First-principles data

GLLB-SC predicts that KO₃Br (space group R3m) has a computed min. direct gap of 5.772 eV.
PBE0 gives AlBPSb (space group P3m1) (at 9 GPa) a computed min. direct gap of 2.998 eV.
PBE0@PBE predicts that ordered Mg₀.₇₅Zn₀.₂₅O (space group Pm3̄m) ((001) in-plane biaxial strain of -2%) has a computed min. direct gap of 6.037 eV.
In experiments on unstrained CuScO2 (3-layer polytype, R-3m), the optical gap is 3.88 eV (powder, UV-vis absorption spectra). DFT-PBEsol predicts that CuScO2 (space group R-3m) (on the lattice of CuGaO2) has a computed min. direct gap of 1.827 eV.
DFT-r2SCAN predicts that SrGaSnH (space group P3m1) has a computed min. direct gap of 0.889 eV.
DFT-PBEsol gives Sc₂InN₃ (space group I4/mmm) (uniaxial [001] strain of -1.2%) a computed min. direct gap of 0.483 eV.
In experiments on Si (Fd-3m), the smallest direct gap is 3.4 eV (diamond, approximate). GW (G0W0 from LDA) gives diamond cubic Si (space group Fd-3m) a computed min. direct gap of 3.183 eV.
GW (G0W0 from PBEsol) predicts that antifluorite lithium selenide ((001) in-plane biaxial strain of +0.5%) has a computed min. direct gap of 4.980 eV.
In the lab, AgInO2 (R-3m) shows a smallest direct gap of 3.0 eV (3-layer polytype, powder, diffuse reflectance). HSE06@PBE gives delafossite AgInO2 (space group R-3m) a computed min. direct gap of 2.551 eV.
DFT (LDA) predicts that cubic lithium sulfide (uniaxial [111] strain of -1%) has a computed min. direct gap of 4.166 eV.
HSEsol predicts that beryllium hydride (space group P4₂/mnm) has a computed min. direct gap of 5.490 eV.
As measured, In0.5Al0.5N (alloy, wurtzite, P63mc) has an optical gap of 2.56 eV (film, sputtered on sapphire, degenerate n-type 10^20-10^21 cm-3, Burstein-Moss shifted). PBE0@PBE gives ordered In₀.₅Al₀.₅N (space group R3m) a computed min. direct gap of 2.539 eV.